DFT results

- intermetallic CrPd<sub>3</sub> (R-3m): DFT-PBE (remark: not the ground state) density 10.66 g/cm³, mean distance to the nearest neighbour 2.645 Å, lattice constant a 2.742 Å, lattice constant c 26.63 Å, mean distance from the Pd site to its 12 nearest neighbours 2.754 Å
- ordered AlP<sub>0.25</sub>As<sub>0.5</sub>Sb<sub>0.25</sub> (Aem2): PET-MAD-S 1.6+D3(BJ) (machine-learned potential) formation energy -0.50 eV per atom
- Bi<sub>2</sub>RuFeO<sub>6</sub> (bismuth ruthenium iron oxide) (R3): DFT (r2SCAN) (remark: doubtful: it includes the strain energy of another functional's geometry) formation energy -1.28 eV per atom
- zinc germanium nitride (P3m1), on the lattice of ZnSnN2: PET-OMat-S (machine-learned potential) shear modulus (Hill average) 58.83 GPa, Young's modulus (Hill average) 133.1 GPa, elastic constant C11 146.2 GPa, elastic constant C12 32.39 GPa, elastic constant C13 13.73 GPa, elastic constant C33 131.3 GPa
- TiRuTe (titanium ruthenium telluride) (F-43m), on the lattice of TiFeTe: DFT-PBE hole mass (harmonic mean over directions) 0.625 m_e, shear modulus (Hill average) 67.39 GPa, Young's modulus (Hill average) 185.8 GPa, elastic constant C11 345.1 GPa, elastic constant C12 209.1 GPa
- zincblende beryllium telluride: PET-OMAD-S (machine-learned potential) longitudinal speed of sound in a polycrystal 4.620 km/s, transverse speed of sound in a polycrystal 2.735 km/s, elastic Debye temperature 321.3 K
- rocksalt lanthanum monotelluride: DFT-PBEsol density 6.790 g/cm³, mean distance to the nearest neighbour 3.194 Å, lattice constant a 6.388 Å, mean distance from the Te site to its 6 nearest neighbours 3.194 Å; vs measured: density = 6.68 g/cm³ (cubic, theoretical density), a = 6.41 Å (rock-salt)
- ZrV3N4 (Cmmm): DFT-PBE (remark: not the ground state; doubtful) volume 9.7 Å³ per atom
- PbTiO<sub>4</sub> (lead titanium oxide) (Cmmm): PW91 electron effective mass 0.29 electron masses
- Ge<sub>2</sub>O<sub>6</sub>TaY (P4/mmm), at 12 GPa: CHGNet 0.3.0 (machine-learned potential) volume 13.4 Å³ per atom
- intermetallic MnPtPd<sub>2</sub>Ni<sub>4</sub> (Pmmm): LDA (VWN) magnetic moment 0.82 μB per atom
- intermetallic AuAg<sub>2</sub>CuIn<sub>12</sub> (Pmm2), +1.6% biaxial strain in the (100) plane, other dimensions held: PET-OMat-S (machine-learned potential) energy relative to the unstrained cell 2.939 meV/atom, mean in-plane stress, positive in tension 1.107 GPa
- α-tungsten diphosphide, +0.5% biaxial strain in the (010) plane: DFT-PBEsol volume 14.6 Å³ per atom; vs measured: unstrained WP2 (C2/m): volume = 14.60 Å³/atom (diffraction)
- YIn3N4 (C2/m): DFT-PBE volume 13.5 Å³ per atom
- ordered PbZr<sub>0.5</sub>Ti<sub>0.5</sub>O<sub>3</sub> (P4mm): SevenNet-0 (machine-learned potential) volume 14.4 Å³ per atom
- aluminum nitride, +1% biaxial strain in the (0001) plane: DFT-PBE static dielectric constant 9.0; vs measured: unstrained AlN (wurtzite, P63mc): static permittivity = 8.5 (300 K)
- yttrium scandate (P3m1): DFT-PBE (remark: doubtful: the cell is unstable against strain in DFT) elastic constant C11 241.0 GPa, elastic constant C12 146.2 GPa, elastic constant C13 89.94 GPa, elastic constant C33 153.4 GPa, elastic constant C44 70.81 GPa
- LaNbO<sub>3</sub> (lanthanum niobium oxide) (Pm-3m): DFT (r2SCAN) formation energy -3.03 eV per atom
- rhombohedral CsGeBr3 (R3m): GLLB-SC computed band gap 2.53 eV
- AlAsIn<sub>2</sub>P<sub>2</sub> (P3m1), -1.5% biaxial strain in the (0001) plane: SevenNet-0 (machine-learned potential) volume 24.9 Å³ per atom
- TaWC (tantalum tungsten carbide) (P3m1): DFT-PBEsol volume 12.9 Å³ per atom
- ordered Mg<sub>0.5</sub>Cd<sub>0.5</sub>SnO<sub>3</sub> (R3), at 4 GPa: HSEsol computed band gap 3.20 eV
- ordered Ga<sub>0.5</sub>Al<sub>0.5</sub> (Cmmm): DFT-PBEsol volume 17.1 Å³ per atom
- rutile GeO2 (P42/mnm), +1.5% biaxial strain in the (001) plane: GW (G₀W₀@PBEsol) computed smallest direct gap 2.941 eV; vs measured: unstrained GeO2 (rutile, P42/mnm): band gap = 4.6 eV